DFT results

1. Ir: DFT (PBEsol) elastic modulus C44 282.4 GPa; vs lab value: C44 = 270 GPa (0 K)
2. Au: DFT (PBEsol) density of states within about 0.2 eV of the Fermi energy 0.282 states/eV per atom, mean magnitude of the group velocity on the Fermi surface 13.42 10⁵ m/s, VRH shear modulus G 25.10 GPa, E_VRH 71.90 GPa, elastic modulus C11 195.9 GPa, elastic modulus C12 168.0 GPa; vs lab value: shear modulus = 28 GPa (fcc, polycrystal), Young's modulus = 80 GPa (fcc, 293 K), C11 = 186 GPa (fcc, single crystal, 298 K), C12 = 163.8 GPa (fcc, single crystal, 298 K, adiabatic)
3. tetragonal O4RuTi (space group P-421m, tetragonal), (100) in-plane biaxial strain of -0.5%: DFT (PBEsol) density of states within about 0.4 eV of the Fermi energy 0.486 states/eV per atom, energy relative to the unstrained structure 0.388 meV/atom, average in-plane stress (tensile positive) -1.077 GPa
4. Al3AsSb2 (space group I-4m2): PET-MAD-S 1.6 (machine-learned potential) (remark: without LO-TO splitting) highest-frequency Γ mode without LO–TO splitting 350 cm⁻¹
5. cubic Al3NNi (space group Pm-3m, cubic): SevenNet-l3i5 (machine-learned potential) ΔEf -0.3 eV atom⁻¹
6. rhombohedral ordered PbS0.5Se0.5 (space group R-3m, rhombohedral): DFT (PBEsol) mean atomic volume 27 A^3/atom
7. trigonal ordered W0.5Mo0.5S1.5Se0.5 (space group P3m1, trigonal), under biaxial strain of -4.5% in the (0001) plane, other dimensions fixed: GW (G0W0@PBEsol) calculated band-gap energy 1.2 eV
8. hexagonal GeTi (space group P63/mmc, hexagonal): AM05 ΔEf -0.4 eV atom⁻¹